Calculated properties

crystal	symmetry	case	method	remark	result	lab value
Mn2PtNi5	Pmmm	-	PBE	-	net magnetic moment μ 1.15 μB per atom	-
W3MoS5Se3	Pm	at 2 GPa	GFN1-xTB (tight binding)	-	atomic volume 17.2 Å^3/atom	-
CaMnSe2	I41/amd	-	r2SCAN	-	highest spin magnetic moment among all atomic sites 4.474 μB	-
RuCoIr2Si8	P4mm	-	PBEsol	-	near-Fermi-level density of states (DOS, window half-width ≈ 0.4 eV) 0.406 states/eV per atom	-
Pt4C	Pm-3m	-	r2SCAN	-	density of states at the Fermi energy 0.939 states/eV per atom	-
La2NBr3	Ibam	at 3 GPa	WC	-	electron effective mass m* 1.11 mₑ	-
GaAl6P7	R3m	-	PBEsol	-	electron effective mass m* 0.33 mₑ	-
Zn2FeO6	-	2D sheet	vdW-DF-cx	doubtful	vacuum work function 8.27 eV	-
PbPS3	-	2D sheet	optB86b-vdW	-	electron effective mass m* 0.74 mₑ	-
Ba2TiTaO6	P4/mmm	-	MACE-MPA-0 (machine-learned potential)	without LO-TO splitting	ω_max(Γ) 485 cm-1	-
FeNiB2	Amm2	+2.4% uniaxial strain along [010]	PBE	-	near-Fermi-level density of states (DOS, window half-width ≈ 0.2 eV) 0.366 states/eV per atom; mean Fermi velocity ⟨vF⟩ 3.587 10⁵ m/s; spin polarisation of the electronic states near the Fermi level 15.25 %; highest spin magnetic moment among all atomic sites 1.174 μB	-
cubic HfO2	Fm-3m	-	PBE	doubtful	atomic volume 11.0 Å^3/atom	volume = 11.15 Å³/atom (diffraction)
Zr2Ru2AsP	P-6	-	MACE-MPA-0 (machine-learned potential)	-	elastic constant C44 94.48 GPa	-
Ba2SI2	Ibam	-	optB86b-vdW	-	electron effective mass m* 0.60 mₑ	-
Pb2SnZr3O9	P-3m1	on the lattice of Pb2SnTi3O9	PBE	-	electron effective mass m* 0.24 mₑ	-
Si2N2O	Cmc21	+3% uniaxial strain along [010], other dimensions held	PBE	-	frequency of the lowest Γ-point optical mode (negative values denote imaginary frequencies) 170.0 cm-1; orientationally averaged electronic relative permittivity εr,∞ 3.368; isotropically averaged refractive index n(λ → ∞) 1.835	unstrained Si2N2O (Cmc21): refractive index = 1.74 (at 589 nm, least principal value)
RuIrCuNi	P4mm	-	PBEsol	-	theoretical density 13.91 g/cm³; average distance from each atom to its closest neighbor 2.529 Å; a 2.667 Å; unit-cell edge length c 6.974 Å; average distance from the Ni site to its 8 nearest neighbors 2.514 Å	-
SrAlSn	P-6m2	-	PET-OMat-S (machine-learned potential)	without LO-TO splitting	ω_max(Γ) 323 cm-1	-
Zr2FePt3	R-3m	-	PBEsol	-	spin polarisation of the electronic states near the Fermi level -41.68 %; highest spin magnetic moment among all atomic sites 2.318 μB	-
YInGa2O6	R3	-	MACE-MPA-0 (machine-learned potential)	-	elastic constant C44 60.30 GPa; Poisson's ratio (Voigt–Reuss–Hill average) 0.326; polycrystalline longitudinal sound velocity 6.391 km/s; aggregate shear-wave velocity VS 3.247 km/s; elastic-constant Debye temperature TD 473.2 K	-
cubic Ag2O	Pn-3m	+3.6% shear strain between [001] and [110]	PBEsol	-	frequency of the lowest Γ-point optical mode (negative values denote imaginary frequencies) 41.68 cm-1	-
Cs3Bi	Fm-3m	at 2 GPa	LDA	-	atomic volume 40.2 Å^3/atom	-
NiAg3	P4/mmm	-1% uniaxial strain along [110]	EAM (force field)	-	frequency of the lowest Γ-point optical mode (negative values denote imaginary frequencies) 81.70 cm-1	-
B2 NiAl	Pm-3m	at 8 GPa	PET-MAD-S 1.6 (machine-learned potential)	-	atomic volume 11.2 Å^3/atom	NiAl (Pm-3m) at ambient pressure: volume = 11.96 Å³/atom (diffraction)